Benchmark for tetragonal PbVO3

Lattice constant c. Calculations give 4.732 Å with DFT-r2SCAN, 4.672 Å with rev-vdW-DF2 and 4.741 Å with DFT-PBEsol. Experiment gives 4.677 Å (300 K, diffraction) and 4.67 Å (tetragonal).

Néel temperature. Calculations give 26 K with r²SCAN+U. Measurements give 43 K (tetragonal perovskite, two-dimensional antiferromagnetic order) and 45 K (ceramic).

Highest zone-center phonon (calculated without LO-TO splitting). Calculations give 890 cm⁻¹ with r²SCAN+U, 892 cm⁻¹ with DFT-r2SCAN, 887.7 cm⁻¹ with MACE-MPA-0 (machine-learned potential) and 822.7 cm⁻¹ with DFT-PBEsol. Experiment gives 876 cm⁻¹ (powder, unpolarized Raman) and 874 cm⁻¹ (single crystal, polarized Raman at room temperature).